Calculated properties

Q: What does DFT (PBEsol) give for Ag$_2$BaAs$_4$ in #70 (on the lattice of BaAg2P4)?
A: The ⟨d$_{NN}$⟩ is 2.589 Å and the average nearest-neighbor distance at the 3-coordinate As site is 2.464 Å.

Task: estimate the r2SCAN meta-GGA result for geikielite (MgTiO3) in R-3 (-3.6% uniaxial strain along [1-100]).
Answer: calculated bandgap 3.88 eV
In experiments on unstrained MgTiO3 (geikielite, R-3), the band gap is 3.7 eV.

Q: What does DFT-LDA give for In$_4$Pt in #221 (remark: doubtful: it includes the strain energy of another functional's geometry)?
A: The formation energy is -0.06 eV atom⁻¹.

Q: What does AM05 give for HfZrMn2Fe2P4 in C222?
A: The calculated bandgap is 0.00 eV.

Task: estimate the MACE-MPA-0 (machine-learned potential) result for YCoGa5 in P4/mmm.
Answer: volume 17.5 A^3/atom

Q: What does DFT (PBEsol) give for Ni$_6$Y$_2$B in #225 (remark: doubtful: the cell is unstable against strain in DFT)?
A: The C11 is 204.5 GPa, the C12 is 129.9 GPa and the C44 is -28.93 GPa.

Task: estimate the DFT (PBEsol) result for Pt$_3$Cr$_2$ in #139 (on the lattice of V2Pt3).
Answer: ⟨d$_{NN}$⟩ 2.619 Å and average nearest-neighbor distance at the 12-coordinate Cr site 2.668 Å

Task: estimate the vdW-DF2 result for MgHfCoGa in F-43m.
Answer: volume 17.0 A^3/atom

Q: What does r2SCAN+D3(BJ) give for Zn$_4$ScCa in #47 (+1% biaxial strain in the (001) plane)?
A: The near-Fermi-level density of states (DOS, window half-width ≈ 0.2 eV) is 0.506 states/eV per atom, the strain energy per atom is 1.586 meV per atom and the direction-averaged in-plane stress σ$_{ip}$ (positive for tension) is 1.350 GPa.

Q: What does r2SCAN meta-GGA give for β-AlLi (+2.25% biaxial strain in the (110) plane)?
A: The volume is 16.6 A^3/atom.

Task: estimate the DFT-LDA result for Sn$_2$Au$_4$Sr$_3$Ba in #5.
Answer: near-Fermi-level density of states (DOS, window half-width ≈ 0.4 eV) 0.386 states/eV per atom

Task: estimate the DFT (PBEsol) result for Zr$_2$N$_2$Se in #194 (remark: without LO-TO splitting).
Answer: ω$_{max}$(Γ) 628 cm^-1

Q: What does GFN1-xTB (tight binding) give for InGaAl4P6 in P3m1 (-2% biaxial strain in the (0001) plane)?
A: The volume is 21.7 A^3/atom.

Task: estimate the HSE03 result for Ti2Sn3S4Se6 in P3m1.
Answer: calculated lowest direct bandgap 0.343 eV

Task: estimate the r2SCAN+D3(BJ) result for GaTe in #166 (+1.5% uniaxial strain along [11-20]).
Answer: strain energy per atom 1.449 meV per atom and tension-positive uniaxial stress 1.002 GPa

Task: estimate the SevenNet-l3i5 (machine-learned potential) result for Gd2La2O3N in Pm.
Answer: formation energy -2.55 eV atom⁻¹

Q: What does DFT-LDA give for Ag2Se in P-3m1?
A: The near-Fermi-level density of states (DOS, window half-width ≈ 0.2 eV) is 0.303 states/eV per atom and the avg. Fermi velocity v$_F$ is 4.430 10⁵ m/s.

Q: What does HSE06 hybrid DFT give for MgCdPt2In2 in P-4m2?
A: The calculated bandgap is 0.00 eV.

Task: estimate the PET-OMAD-S (machine-learned potential) result for Be$_2$Si$_2$Bi$_3$Sb in #5.
Answer: G$_H$ 28.95 GPa, E$_{Hill}$ 73.12 GPa, maximum zone-centre vibrational frequency of the computational cell 481.6 cm^-1, mixing energy relative to BeSiSb$_2$ and BeSiBi$_2$ in the I$\bar{4}$2d structure 1.984 meV per atom, Poisson's ratio from the Hill-averaged bulk and shear moduli 0.263 and v$_L$ (polycrystal) 3.703 km/s

Q: What does WC give for PbLi$_2$GeSe$_4$ in #121?
A: The formation energy is -0.75 eV atom⁻¹.

Task: estimate the r2SCAN meta-GGA result for Zn$_5$MgTe$_6$ in #156 (-0.8% biaxial strain in the (10-10) plane).
Answer: volume 29.1 A^3/atom

Q: What does optPBE-vdW give for AlCuRu in #69?
A: The near-Fermi-level density of states (DOS, window half-width ≈ 0.2 eV) is 0.658 states/eV per atom.

Q: What does r2SCAN meta-GGA give for MoCuO$_4$-III in #2 (remark: not the ground state)?
A: The volume is 11.1 A^3/atom.
As measured, it has a volume of 11.13 Å³/atom (diffraction).

Q: What does evGW0@r2SCAN give for ScAg$_2$NaCl$_6$ in #146?
A: The calculated bandgap is 5.50 eV.

Task: estimate the r2SCAN meta-GGA result for Ba$_4$H$_4$At$_3$I in #107.
Answer: volume 30.6 A^3/atom

Task: estimate the DFT (PBEsol) result for zinc-blende MgTe.
Answer: maximum zone-centre vibrational frequency of the computational cell 280.7 cm^-1

Task: estimate the AK13 result for CsCaTlF4 in I4mm.
Answer: electron effective mass m* 1.06 mₑ

Task: estimate the HSE06 hybrid DFT result for SnHgPb$_2$S$_4$ in #25.
Answer: calculated bandgap 0.00 eV

Task: estimate the DFT-LDA result for D022 Pd$_3$V (+4.5% shear strain between [100] and [001]).
Answer: magnetic moment 0.00 μB/atom

Q: What does DFT (PBEsol) give for ZnCaTeO$_5$ in #15?
A: The calculated bandgap is 1.91 eV.

Q: What does DFT (PBEsol) give for Ba2PbGeO6 in P21?
A: The average nearest-neighbor distance at the 5-coordinate Pb site is 2.157 Å.

Q: What does r2SCAN meta-GGA give for PbAg$_2$GeS$_2$Se$_2$ in #5?
A: The transverse wave speed c$_T$ in a polycrystalline solid is 1.461 km/s and the θ$_D$^el is 167.9 K.